HSE06@PBE predicts that α-WO3 (space group P4/nmm, no. 129) (-4.5% biaxial strain parallel to (110), zero out-of-plane strain) has a calculated direct band gap of 2.258 eV. Experiment gives unstrained WO3 (P21/c) a smallest direct gap of 3.5 eV (direct optical gap, photoelectrochemical).
PBEsol gives Ga3AlO6 (space group Cm) a calculated direct band gap of 2.518 eV. In the lab, Al0.5Ga1.5O3 (alloy, monoclinic beta, C2/m) shows a band gap of 5.15 eV (film, XPS energy loss onset).
PBEsol gives scandium indium oxide (ScInO3) (space group R3c, no. 161) a calculated direct band gap of 2.818 eV.
revPBE predicts that GaVC2 (space group P63mc) has a calculated direct band gap of 0.780 eV.
HSE06@PBE predicts that NaNO3 (space group R3m, no. 160) (same cell size and shape as AgNO3) has a calculated direct band gap of 4.719 eV.
PBEsol predicts that zinc-blende ZnS (uniaxial strain ∥ [110]: +0.5%) has a calculated direct band gap of 1.860 eV. Measurements on unstrained ZnS (zinc blende, F-43m) find a band gap of 3.68 eV (direct, bulk).
GW (G0W0@PBE) gives antifluorite Rb2Te (space group Fm-3m) a calculated direct band gap of 3.637 eV.
PBE+D3 gives SnSi7C8 (space group P3m1) (-1% uniaxial strain along [0001]) a calculated direct band gap of 2.704 eV.
HSE06@PBE gives SiO2 (space group Pna21, no. 33) ((001) plane strained biaxially by +3%) a calculated direct band gap of 7.239 eV. In the lab, unstrained SiO2 (P42/mnm) shows an optical gap of 8.75 eV (single crystal, 290 K, optical absorption threshold).
HSEsol gives Cd4Se3Te (space group Cm, no. 8) a calculated direct band gap of 1.287 eV.
PBE predicts that calcium strontium hafnium oxide (CaSrHf2O6) (space group Pmm2, no. 25) has a calculated direct band gap of 4.051 eV.
PBEsol predicts that barium aluminum zirconium oxide (BaAl2ZrO6) (space group R32, no. 155) has a calculated direct band gap of 3.094 eV.
PBE gives MoTiLiNaO6 (space group R3, no. 146) a calculated direct band gap of 2.447 eV.
HSE06@PBE predicts that indium gallium nitride (InGa3N4) (space group P-4m2, no. 115) ((001) plane strained biaxially by +2.4%) has a calculated direct band gap of 1.971 eV. In experiments on InGa3N4 (alloy, P63mc), the band gap is 2.55 eV (film, 105 nm, 295 K, optical transmission).
r2SCAN+rVV10 gives h-BN ((0001) plane strained biaxially by +1.5%) a calculated direct band gap of 4.024 eV. As measured, BN (hexagonal (h-BN), P63/mmc) has a smallest direct gap of 6.45 eV (film, doped, 300 K, photocurrent excitation spectroscopy).
LAK gives AlB3N4 (space group Pmm2, no. 25) a calculated direct band gap of 3.515 eV.
PBE predicts that copper aluminum gallium oxide (Cu2AlGaO4) (space group P-3m1, no. 164) ((10-10) plane strained biaxially by -2.4%) has a calculated direct band gap of 2.180 eV.
HSE06@PBE gives Pb2SSe (space group C2/m, no. 12) (remark: doubtful: the step to a band edge, which was taken from another method's bands, may not hold here) a calculated direct band gap of 0.603 eV. When PbS0.5Se0.5 (alloy, Fm-3m) is measured, the band gap is 0.33 eV (300 K).
GFN1-xTB (tight binding) gives WMoS2Se2 (space group Pm) (+2% biaxial strain in the (001) plane) (remark: doubtful: it relaxed to a cell whose proportions differ from the given one's by over 8%) a calculated direct band gap of 1.063 eV. In experiments on WMoS2Se2 (alloy, P63/mmc), the optical gap is 1.74 eV (nanostructure, UV-Vis absorbance).
HSE06@PBE predicts that AgSrOF (space group P4/nmm, no. 129) (external pressure of 4 GPa) has a calculated direct band gap of 1.664 eV.
HSE06@PBE gives lutetium gallium aluminum oxide (LuGa2AlO6) (space group Cm, no. 8) a calculated direct band gap of 4.636 eV.
PBE0@PBE predicts that MgGe2ZrO5 (space group P3m1, no. 156) has a calculated direct band gap of 3.330 eV.
HSE06@PBE gives Ge5SiN8 (space group R-3m) a calculated direct band gap of 3.397 eV.
HSE06 gives a 2D sheet of Bi2Te2S (εxx = +3.6%, other strain components zero, x ∥ shortest lattice vector) a calculated direct band gap of 1.513 eV.
HSE06+D3(BJ) gives Li2TaAsO6 (space group R3) a calculated direct band gap of 4.729 eV.
PBE0 gives In3P2As (space group P3m1, no. 156) ((0001) plane strained biaxially by +2%) a calculated direct band gap of 1.774 eV.
LDA predicts that Al3AsSb2 (space group P3m1, no. 156) has a calculated direct band gap of 0.545 eV.
PBEsol+SOC gives B1 AlN a calculated direct band gap of 5.388 eV. In the lab, AlN (F-43m) shows a smallest direct gap of 5.93 eV (film, spectroscopic ellipsometry).
PW91 predicts that InAl3O6 (space group Cm) has a calculated direct band gap of 3.336 eV.
revTPSS predicts that Na2HCl (space group R-3m, no. 166) ((0001) plane strained biaxially by +2%) has a calculated direct band gap of 4.504 eV.
HSE06@PBE gives cadmium zinc selenide (CdZnSe2) (space group P-4m2, no. 115) ((001) plane strained biaxially by +1%) a calculated direct band gap of 1.652 eV. When unstrained CdZnSe2 (alloy, F-43m) is measured, the band gap is 2.1 eV (experimental value quoted from Adachi's 2009 compilation).
LDA gives Sn3HfS7Se (space group P3m1, no. 156) a calculated direct band gap of 1.070 eV.